DFT results

AuSr2 (Pnnm) was studied in r²SCAN+SOC, where its DOS near EF (about ±0.2 eV) equals 0.599 states/eV per atom. Within BEEF-vdW, NiSi2 (Fm-3m) (+2% uniaxial deformation along [110]) is found to have a DOS near EF (about ±0.2 eV) of 0.304 states/eV per atom, a mean Fermi velocity ⟨vF⟩ of 6.859 10⁵ m/s, a direction-averaged Drude plasma frequency of 5.691 eV, an orientationally averaged ρλ figure of merit of 12.39 10⁻¹⁶ Ω m², a total energy per atom referenced to zero strain of 2.000 meV atom⁻¹ and a uniaxial normal stress (compression negative) of 2.431 GPa. When unstrained NiSi2 (Fm-3m) is measured, the plasma energy is 4.6 eV (Drude fit to optical constants). Ir2RuW (P4/mmm) was studied in r²SCAN, where its DOS near EF (about ±0.2 eV) equals 0.440 states/eV per atom, its mean Fermi velocity ⟨vF⟩ equals 5.849 10⁵ m/s, its direction-averaged Drude plasma frequency equals 5.768 eV, its basal-plane Drude plasma energy ħω_p equals 5.608 eV, its intraband plasma frequency ωp (E ∥ c) equals 6.076 eV and its orientationally averaged ρλ figure of merit equals 11.01 10⁻¹⁶ Ω m². hexagonal HfB2 was studied in OFR2, where its DOS near EF (about ±0.2 eV) equals 0.094 states/eV per atom. Within PBEsol, CrFe2Pd2 (I4/mmm) (at 4.5 GPa) (remark: doubtful) is found to have a DOS near EF (about ±0.2 eV) of 1.115 states/eV per atom, a spin polarisation of the electronic states near the Fermi level of -8.62 % and a maximum site-projected spin moment of 2.048 μB. Pd3Ti3GeSi2 (P-62m) was studied in OFR2, where its DOS near EF (about ±0.2 eV) equals 0.530 states/eV per atom. NaSbS3 (Cmc21) was studied in LDA, where its DOS near EF (about ±0.2 eV) equals 0.323 states/eV per atom. YTiSi (P4/nmm) was studied in HSE06, where its DOS near EF (about ±0.2 eV) equals 0.742 states/eV per atom. Within MVS, Zr2Si3C5 (Imm2) is found to have a DOS near EF (about ±0.2 eV) of 0.099 states/eV per atom. Within HSE06, InTi (P4/mmm) is found to have a DOS near EF (about ±0.2 eV) of 0.509 states/eV per atom and a mean Fermi velocity ⟨vF⟩ of 5.428 10⁵ m/s. Rh3La2Ge (R-3m) (with the lattice vectors of Y2Rh3Ge) was studied in r²SCAN+SOC, where its DOS near EF (about ±0.2 eV) equals 0.453 states/eV per atom. Within PBEsol, Au2Zn (I4/mmm) is found to have a DOS near EF (about ±0.2 eV) of 0.255 states/eV per atom and a mean Fermi velocity ⟨vF⟩ of 11.76 10⁵ m/s. Within r²SCAN, MoCr8 (I4/mmm) is found to have a DOS near EF (about ±0.2 eV) of 0.590 states/eV per atom. RuAgLiH6 (P-6m2) (with the lattice vectors of LiInRuH6) was studied in LDA, where its DOS near EF (about ±0.2 eV) equals 0.311 states/eV per atom. Al5Cu4Rh (P4/mmm) was studied in PBEsol, where its DOS near EF (about ±0.2 eV) equals 0.318 states/eV per atom. BeLiAs (P-6m2) was studied in r²SCAN, where its DOS near EF (about ±0.2 eV) equals 0.172 states/eV per atom and its mean Fermi velocity ⟨vF⟩ equals 13.00 10⁵ m/s.